{"formula": "spinel Y2CdS4", "sg": "Fd-3m", "xc": "hybrid DFT (HSE06)", "calculated least direct gap [eV]": 2.11, "calculated band gap with spin-orbit coupling [eV]": 2.07}
{"formula": "marcasite-type ruthenium dinitride", "case": "(001)-oriented surface", "xc": "DFT (r2SCAN)", "work function [eV]": 3.91}
{"formula": "AgLuS₂", "sg": "I4₁/amd, No. 141", "xc": "hybrid DFT (HSE06)", "calculated band gap [eV]": 1.80}
{"formula": "A-site-ordered perovskite calcium copper ruthenate", "case": "double counting: fixed, kelvin: 600", "xc": "r2SCAN+DMFT at 600 K with a fixed double counting", "magnetic ions' share of the states at the poorer edge of the gap by DMFT, taken as 0 if there is no gap or a wide band sets it [%]": 0.00}
{"formula": "ilmenite-type ZnTiO3", "sg": "R-3", "xc": "HSE06 (on a learned potential's structures, which DFT didn't relax again where its forces were small, with any size correction from that potential's own relaxations, and in HSE06's lattice)", "remark": "here with no correction for the supercell's size", "migration barrier for O by vacancies in all three directions, by HSE06 [eV]": 1.44}
{"formula": "Rh₃Sb₂", "sg": "P6̄m2, No. 187", "case": "(505̄1)-oriented surface", "xc": "DFT (r2SCAN)", "surface energy [J/m2]": 1.27}
{"formula": "TiFe2Co5", "sg": "Pbam", "case": "(010) surface", "xc": "DFT (r2SCAN)", "surface energy [J/m2]": 2.53}
{"formula": "B₂MoTa", "sg": "Amm2, No. 38", "case": "(111)-oriented surface", "xc": "RPBE", "adsorption energy of whole H2O in RPBE [eV]": -0.68}
{"formula": "CaPtF6", "sg": "R-3", "case": "gap: HSE06, wavelength: 589, thickness: 500", "xc": "r2SCAN with independent particles and HSE06's gap, at long wavelengths", "long-wave refractive index by independent particles": 1.58, "long-wave birefringence by independent particles": 0.019}
{"formula": "CdCu₂S₂Se₂Sn", "sg": "C2, No. 5", "xc": "a search for surface states (r2SCAN)", "calculated reach of empty surface states into the gap [eV]": 0.00, "calculated reach of filled surface states into the gap [eV]": 0.00, "calculated part of the gap that surface states fill [eV]": 0.00}
{"formula": "AgAuI4", "sg": "C2/c", "xc": "hybrid DFT (HSE06)", "calculated band gap [eV]": 0.73}
{"formula": "B₄Mn₂W", "sg": "Immm, No. 71", "case": "(110)-oriented surface", "xc": "DFT (r2SCAN)", "surface energy [J/m2]": 2.04}
{"formula": "SiZr₃", "sg": "P4₂/n, No. 86", "case": "(211)-oriented surface", "xc": "r2SCAN+rVV10", "surface energy [J/m2]": 2.18}
{"formula": "As₃Be₈BiGe₈P₁₂", "sg": "C2, No. 5", "xc": "r2SCANh", "net magnetic moment [μB/atom]": 0.00}
{"formula": "anhydrous calcium sulfate", "sg": "Cmcm, No. 63", "xc": "DFT (r2SCAN)", "calculated band gap [eV]": 6.33}
{"formula": "Al₂MgN₄Si", "sg": "I4̄2m, No. 121", "xc": "a hybrid's calculation of manganese's light (HSE06 ΔSCF on r2SCAN+U's structure, scaled to measurement)", "energy of Mn²⁺'s emission [eV]": 1.944}
{"formula": "LaSe₅Sr₄", "sg": "I4/mmm, No. 139", "xc": "DFT (r2SCAN)", "bulk modulus [GPa]": 50}
{"formula": "GdPdZn", "sg": "P6̄2m, No. 189", "case": "(112̄0)-oriented surface", "xc": "DFT (r2SCAN)", "surface energy [J/m2]": 1.21}
{"formula": "Nb₃S₃Se", "sg": "P2₁/m, No. 11", "xc": "DFT (r2SCAN)", "volume [Å³/atom]": 19.9}
{"formula": "Se₂TeZn₃", "sg": "Cc, No. 9", "case": "lithium incorporated on the zinc sublattice (Li_Zn)", "xc": "the study of a defect (r2SCAN+rVV10, against HSE06's band edges)", "defect's formation energy in mid-gap, under the growth that favours it [eV]": 0.02, "defect's formation energy in mid-gap on its cheapest site, under the growth that favours it [eV]": 0.02}
{"formula": "lithium tetrathioantimonate", "sg": "Pmn2₁, No. 31", "xc": "hybrid DFT (HSE06)", "calculated band gap [eV]": 3.35}
{"formula": "ZnCo3Fe8O16", "sg": "Cm", "xc": "r2SCAN+U", "net magnetic moment [μB/atom]": 0.68}
{"formula": "SrGa4O7", "sg": "C2/c", "xc": "r2SCAN (on a learned potential's structures, which DFT didn't relax again where its forces were small, with any size correction from that potential's own relaxations)", "migration barrier for O by vacancies along the easiest path [eV]": 1.19}
{"formula": "As₂BaNi₂O₈", "sg": "R3̄, No. 148", "xc": "r2SCAN+U", "bulk modulus [GPa]": 70}
{"formula": "RhSnTb", "sg": "P6̄2m, No. 189", "case": "(112̄1)-oriented surface", "xc": "RPBE", "adsorption energy of H by RPBE [eV]": -0.36, "adsorption energy of CO by RPBE [eV]": -1.485, "adsorption energy of H less that of CO by RPBE [eV]": 1.13}
{"formula": "GeMgPt₂", "sg": "P6₃/mmc, No. 194", "case": "slab: large", "xc": "RPBE", "remark": "−1.60 eV on another face", "adsorption energy of S by RPBE [eV]": -1.172}
{"formula": "olivine lithium manganese arsenate", "xc": "r2SCAN+U", "largest atomic moment [μB]": 4.24, "magnetisation [T]": 0.00, "lead of parallel spins over the best other order [meV per magnetic atom]": -14}
{"formula": "MgGa2SnAs4", "sg": "I-42m", "case": "(102) surface", "xc": "DFT (r2SCAN)", "adsorption energy of whole NH3 in r2SCAN [eV]": -1.25}
{"formula": "LuCuO2", "sg": "R-3m", "xc": "DFT (r2SCAN)", "density [g/cm³]": 9.56, "cohesive energy [eV/atom]": 5.74}
{"formula": "Bi₂GeTe₄", "sg": "R3̄m, No. 166", "xc": "evGW0", "calculated band gap [eV]": 0.98, "experimental value": "band gap 0.2 eV (0 K)"}
{"formula": "Ge₂O₆Pb", "sg": "P3̄1m, No. 162", "xc": "DFT (r2SCAN)", "shear modulus [GPa]": 98, "Young's modulus [GPa]": 251}
{"formula": "Pb₃Ti₁₃", "sg": "Pmm2, No. 25", "xc": "DFT (r2SCAN)", "formation energy [eV/atom]": -0.08}